crystal & space group & system & method & volume [Å³/atom] & experiment \\
\hline
HRhS2 & Pmn21 & -2% biaxial strain in the (010) plane & PET-OMAD-S+D3(BJ) (machine-learned potential) & 14.3 & - \\
Cu$_{6}$Ga$_{2}$N & Fm-3m & - & HSE12s & 12.5 & - \\
chalcopyrite silver aluminum disulfide & I-42d & +1% [001] uniaxial strain & vdW-DF-C09 & 21.1 & unstrained AgAlS2 (I-42d): volume 20.80 Å³/atom (diffraction) \\
NaLiZnO$_{2}$ & P3m1 & - & AM05 & 10.9 & - \\